Calculated properties

With transition-state theory on r2SCAN+rVV10, we obtain for the reaction N-H* + N-SiCl3* → (N)2SiCl2* + HCl (later ligand exchange; following N-H* + SiCl4 → N-SiCl3* + HCl; the grafted Si is bonded to one NH of the surface) on β-Si3N4(0001) with 6.0 NH2 and 6.0 NH per nm² (1.50 nm² cell) (remark: this method missed its lab check on barriers) a log10 of the rate constant of crossing the barrier in s⁻¹ (100 °C) of -13.4, a log10 of the rate constant of crossing the barrier in s⁻¹ (200 °C) of -8.1, a log10 of the rate constant of crossing the barrier in s⁻¹ (300 °C) of -4.6 and a log10 of the rate constant of crossing the barrier in s⁻¹ (400 °C) of -2.2.

With HSE06 on r2SCAN geometries, we obtain for an O atom (bonded to 2 In and 2 Zn; to 2 In and 3 Zn without the defect; 2.82 Å from the defect) at an O vacancy (charge +2; the missing O was bonded to 2 In and 2 Zn; nearest metals Zn at 1.9 Å, In at 2.2 Å, In at 2.3 Å, Zn at 2.6 Å and Ga at 3.2 Å) in amorphous indium gallium zinc oxide with an atomic ratio of In:Ga:Zn = 5:1:6 (remark: such values missed their lab check; a learned potential made the glass) a quadrupole coupling C_Q of ¹⁷O of 1.95 MHz.

With B2GP-PLYP-D3(BJ)//ωB97X-D3(BJ), we obtain for the gas-phase dissociation GeH3(OiPr) → GeH2(OiPr) + H (remark: not checked against measurements) a bond dissociation energy at 0 K of 3.42 eV.

With ωB97X-D3(BJ), we obtain for gaseous MoCp2(OH)2 (name: bis(cyclopentadienyl)dihydroxomolybdenum) a Hirshfeld charge on the Mo atom of 0.60 e, a Hirshfeld charge on each cyclopentadienyl ligand of -0.01 e, a least positive Hirshfeld charge on one hydroxo ligand of -0.30 e and a most positive Hirshfeld charge on one hydroxo ligand of -0.29 e.

Calculations on β-HfF4 with rev-vdW-DF2 (remark: has imaginary modes) yield a volume of 12.2 Å³ per atom. As measured, it has a volume of 11.89 Å³/atom (diffraction).

Calculations on the gas-phase dissociation BCl2(OiPr)⁻ → BCl(OiPr) + Cl⁻ with ωB97M-V//ωB97X-D3(BJ) (remark: not checked against measurements; the ion is at best metastable; a dipole-bound anion wouldn't show in this basis) yield a dissociation energy at 0 K of 1.26 eV.

With ωB97X-D3(BJ), we obtain for the transition state of the gas-phase reaction Ru(tmm)(CO)2 + Si(OH)(CH3)(OSiH3)2 → RuH(OSi(CH3)(OSiH3)2)(tmm)(CO)2 (triplet path; second reactant: a molecular model of a silanol beside a methyl; surface modeled: a low-k organosilicate; tmm: trimethylenemethane) a H-O distance (breaking bond) of 1.46 Å, a H-O Mayer bond order (breaking bond) of 0.25, a Ru-H distance (forming bond) of 1.65 Å, a Ru-H Mayer bond order (forming bond) of 0.61, a Ru-O distance (forming bond) of 2.13 Å and a Ru-O Mayer bond order (forming bond) of 0.36.

With HSE06 hybrid DFT, we obtain for a Si vacancy near the interface of coherently strained Si0.5Ge0.5 on a Si(001) substrate (distance into Si0.5Ge0.5 from interface 1: 2.1 Å, first coordination shell of 2 Ge and 2 Si) (remark: one site in one model; this method missed its lab check) a transition level above valence band of Si0.5Ge0.5 (-1/-2) of 0.42 eV, a transition level below conduction band of Si0.5Ge0.5 (-1/-2) of 0.32 eV, a transition level above valence band of Si (-1/-2) of 0.93 eV and a transition level below conduction band of Si (-1/-2) of 0.20 eV.

Calculations on the reaction SiF3CH3* → SiF2CH3* + F* on Si-terminated hexagonal MoSi2(10-11) with harmonic transition-state theory on optB88-vdW//rev-vdW-DF2 (remark: the same calculation in rev-vdW-DF2 missed its lab check on barriers) yield a log10 of the forward rate constant in s⁻¹ (200 °C) of -0.9, a log10 of the forward rate constant in s⁻¹ (300 °C) of 1.2, a log10 of the forward rate constant in s⁻¹ (400 °C) of 2.8, a log10 of the backward rate constant in s⁻¹ (300 °C, per site at unit coverages) of 2.6 and a log10 of the reaction probability per collision from the gas (300 °C) of -11.0.

With rev-vdW-DF2, we obtain for SiHF2(ads) on Mo(321) (remark: this method missed its lab check) a formation energy (against HF(g), SiH4(g) and H2(g)) of -4.56 eV.

Calculations on the Al–Au complex (AlSi–AuSi) in Si (charge -1, spin 1/2, about Cs symmetry, nucleus: Si with 3 Si at 2.32 to 2.37 Å and 1 Au at 2.40 Å, with the most spin, mean of 2 alike) with HSE06 hybrid DFT yield a net spin on the atom (in its Voronoi cell) of 0.186 electrons, a net s spin on the atom (in its PAW sphere) of 0.011 electrons, a net p spin on the atom (in its PAW sphere) of 0.070 electrons and a net d spin on the atom (in its PAW sphere) of 0.001 electrons.

With PBE0-D3(BJ)/SMD//B3LYP-D4 with no outer waters, we obtain for the reaction [TiO(H2O)5]²⁺ + C6H8O7 ⇌ [Ti(C6H7O7)(OH)(H2O)3]²⁺ + 2 H2O in aqueous solution (ligand, in any protonation state: citrate) (remark: not checked against measurements, and ωB97M-V/SMD's mean absolute error on binding constants is 8.1 log units) a log10 of the equilibrium constant at 25 °C of 2.2.

Calculations on the gas-phase dissociation AlH3(C2H4)⁺ (rearranged) → AlH3⁺ + C2H4 with ωB97M-V//ωB97X-D3(BJ) (remark: not checked against measurements) yield a dissociation energy at 0 K of 3.16 eV.

With HSE06 on r2SCAN+rVV10 geometries, we obtain for a free-standing ZrO2 slab (parent phase: monoclinic P21/c, orientation: (110), cation layers: 7) (unpassivated) (remark: not checked against measurements; the k-mesh can miss a band edge) an ionisation energy (face with the higher vacuum level) of 6.40 eV, an ionisation energy (face with the lower vacuum level) of 6.34 eV, an electron affinity (face with the higher vacuum level) of 1.58 eV, an electron affinity (face with the lower vacuum level) of 1.52 eV and a calculated band gap (counting any surface states) of 4.82 eV.

With DFT (PBEsol), we obtain for polar orthorhombic Hf0.5Zr0.5O2 (space group 29) with cation-site Ba at 3.12% and compensating O vacancies on 1.56% of the O sublattice (one Zr16Hf15BaO63 quasi-random supercell as a single-domain (111) film, equibiaxial strain of 0%, Voigt axes set with 1 on the long axis and 3 on the polarization vector counted from the fluorite structure) (remark: not checked against measurements) an elastic constant C11 of 358 GPa, an elastic constant C22 of 352 GPa, an elastic constant C33 of 353 GPa, an elastic constant C23 of 117 GPa, an elastic constant C13 of 110 GPa and an elastic constant C12 of 137 GPa.

With PBEsol + Kubo-Greenwood, we obtain for Al3Hf as a non-crystalline solid (generated by the melt-quench method, ionic motion neglected) (remark: the same calculation in r2SCAN missed its lab check on glasses; a learned potential made the glass) a residual resistivity of 134 μΩ cm.

With r2SCAN+rVV10 on r2SCAN geometries, we obtain for an extra gallium atom in amorphous hydrogenated silicon carbide (a-SiC:H) with H content of 42% (ensemble mean over amorphous models, lowest-energy site in each) (remark: not checked against measurements; the glass is a bond-switching model) a transition level above valence band (+1/0) of 1.13 eV.

Calculations on yttrium-doped wurtzite GaN (16.7% of cation sites) ((0001) epitaxial film, 0% biaxial strain, alloy modeled by one Ga40Y8N48 SQS, polarization reversal of 48 formula units along the lowest path found without constraints) with r2SCAN meta-GGA (remark: not checked against measurements) yield a switching barrier of 89.6 meV per formula unit.

Calculations on the etch step *Al + *NH2 + HBr(g) → *Al-Br + NH3(g) (HBr turning NH2 into NH3) on slab of AlN(10-10) with one NH2 adsorbed at each top-layer Al site and one H at each top-layer N site (0.93 nm² surface cell) with HSE06-D3(BJ)//r2SCAN+rVV10 yield a calculated gap of the thin slab with its surface states (before the step) of 4.91 eV, a highest occupied level of the slab (before the step, relative to vacuum) of -5.93 eV, a lowest unoccupied level of the slab (before the step, relative to vacuum) of -1.01 eV, a calculated gap of the thin slab with its surface states (after the step, with any gaseous product gone) of 4.78 eV, a highest occupied level of the slab (after the step, with any gaseous product gone, relative to vacuum) of -6.32 eV and a lowest unoccupied level of the slab (after the step, with any gaseous product gone, relative to vacuum) of -1.54 eV.

Calculations on the Mg–Sn complex (MgSi–SnSi) in alpha-quartz SiO2 [No. 154] (μ_tot(q = -1) = 1 μB, μ_tot(q = -2) = 0 μB, q = -2 in a metastable atomic configuration) with HSE06 hybrid DFT yield a transition level above valence band (-1/-2) of 3.35 eV and a transition level below conduction band (-1/-2) of 4.48 eV.

Calculations on the reaction Al(C2H5)(dmap)* → Al(C2H5)* + dmap* on Al-terminated θ-CuAl2(001) (dmap: 1-dimethylamino-2-propoxide) with rev-vdW-DF2 (remark: this method puts whole depositions too far uphill) yield a reaction energy (each species adsorbed separately) of 0.21 eV.

Calculations on the reaction [CHO2]* + HfCp(NMe2)3 → NMe2* + [CHO2]Hf(C5H5)(NMe2)2* (HfCp(NMe2)3 = (cyclopentadienyl)tris(dimethylamido)hafnium) at a full inhibitor layer of HCOOH (bound by HCOOH → CHO2* + ½ H2; 6.7 per nm²), less one molecule per cell, on bare Cu(111) (1.48 nm² cell, gas at 10 Pa) with transition-state theory on rev-vdW-DF2//r2SCAN+rVV10 (remark: not checked against measurements; an unconfirmed saddle; with estimated vibrations) yield a log10 of the rate constant of the reaction from the adsorbed state in s⁻¹ (250 °C) of 7.8.

Calculations on a Ga atom (neighbours O at 1.82, 1.83 and 1.93 Å; nearest metal Ga at 2.89 Å; 1.74 Å from the defect) with the most spin in its sphere at an O vacancy (charge +1; the missing O was bonded to 3 Ga; nearest metals Ga at 1.7 Å, Ga at 1.9 Å, Ga at 2.6 Å, Zn at 3.4 Å and Ga at 3.4 Å) in amorphous indium gallium zinc oxide with an atomic ratio of In:Ga:Zn = 1:4:1 with r2SCAN meta-GGA (remark: not checked against measurements; a learned potential made the glass; this method's Ga and In couplings were 30 to 70% too small in two measured radicals; the isotropic part lacks core polarization; this form is never the stable one in HSE06) yield an isotropic ⁶⁹Ga hyperfine coupling of 1367 MHz, a principal ⁶⁹Ga hyperfine value (smallest in size) of 1302 MHz, a principal ⁶⁹Ga hyperfine value (middle in size) of 1306 MHz and a principal ⁶⁹Ga hyperfine value (largest in size) of 1492 MHz.

With LAK on r2SCAN geometries, we obtain for an In atom (bonded to 4 O; to 5 O without the defect; 2.74 Å from the defect) at an O vacancy (charge +2; the missing O was bonded to 3 In and 1 Zn; nearest metals In at 2.1 Å, In at 2.2 Å, Zn at 2.3 Å, In at 2.7 Å and Zn at 3.2 Å) in amorphous In-Zn-O with In:Zn = 2:1 (remark: such values missed their lab check, which had only other elements; a learned potential made the glass; includes a lasting rearrangement of the glass) a quadrupole coupling C_Q of ¹¹⁵In of -339 MHz.

Calculations on gaseous RuOI2 (name: diiodooxoruthenium) with r2SCAN-D4//ωB97X-D3(BJ) (remark: not checked against measurements; a ground state's spin is unsure; probably a little low, as the bonds to iodine come out too short) yield a vertical electron affinity of 2.57 eV.

With B3LYP-D4/C-PCM, we obtain for the transition state in the aqueous oxidation of the Ge-Ge bond of GeH2(GeH3)-GeH3 (a cluster model of germanium) by H2SO5 (3 further explicit waters, etchant at 1 mol/L, its parts already together, one-step oxidation; at this point: 2 Ge-O bonds form, Ge-Ge breaks and O-O breaks) a Ge-Ge distance (bond to the leaving group) of 2.573 Å, a magnitude of the imaginary frequency of 501 cm-1, a Ge-O distance (forming bond) of 2.474 Å and an angle between the forming bond and the bond to the leaving group of 59 degrees.

Calculations on wurtzite Al0.75Sc0.25N with As on 4.17% of the anion sites (stress-free, one quasi-random Al36Sc12N46As2 cell) with r2SCAN meta-GGA (remark: the same calculation in r2SCAN+rVV10 missed its lab check) yield an optical permittivity perpendicular to c of 5.07 and an optical permittivity along c of 5.33.

With PBEsol on rescaled r2SCAN geometries, we obtain for a freestanding [110]-oriented nanowire, 0.86 nm in diameter, of NiAl [No. 221] (periodic Al10Ni10 cell of 20 atoms, current parallel to the wire, at 300 K) (remark: not checked against measurements) a ballistic conductance of 5.71 G₀, a ballistic conductance per cross-sectional area of 0.764 ×10¹⁵ S/m², a ratio to the bulk's ballistic conductance per area of 0.741 and a ratio to the bulk's conductivity (at the same constant relaxation time) of 0.440.

With r2SCAN meta-GGA, we obtain for an In atom (bonded to 5 O and 1 H; to 5 O without the defect; 2.26 Å from the defect) at interstitial H (charge -1; as H on metal; nearest metals In at 1.8 Å, In at 2.3 Å, In at 2.5 Å, In at 2.5 Å and In at 3.2 Å) in glassy In2O3 (remark: not checked against measurements; a learned potential made the glass; usually not the lowest form at this charge; without the cell's charged background, about 0.2 eV higher per unit of positive charge; with the core hole its sign may differ) an initial-state In 1s binding-energy shift (relative to its element's mean in the defect-free film) of 0.17 eV and an initial-state In 1s binding-energy shift (relative to the same atom without the defect) of 0.35 eV.

Calculations on V_O in amorphous In-Zn-O (In:Zn = 1:2 at. ratio) (per-site values, averaged) with r2SCAN meta-GGA (remark: a learned potential made the glass; not checked against measurements) yield a lowest single-hop barrier (charge +2, the vacancy moves) of 0.48 eV.

With rev-vdW-DF2, we obtain for CoSi(110) [No. 198] (outer planes as cut: CoSi/Si/Si/CoSi at depths of 0.0/0.6/1.0/1.6 Å) (remark: not checked against measurements) a work function of 5.00 eV. Experiment gives CoSi (P213) a work function of 4.87 eV (polycrystal).

With r2SCAN+rVV10 on rescaled PBEsol geometries, we obtain for the (7 7 -1) surface plane of Ag [No. 225] (off-cut from (110), not reconstructed) (remark: not checked against measurements) a surface energy of 1.32 J/m².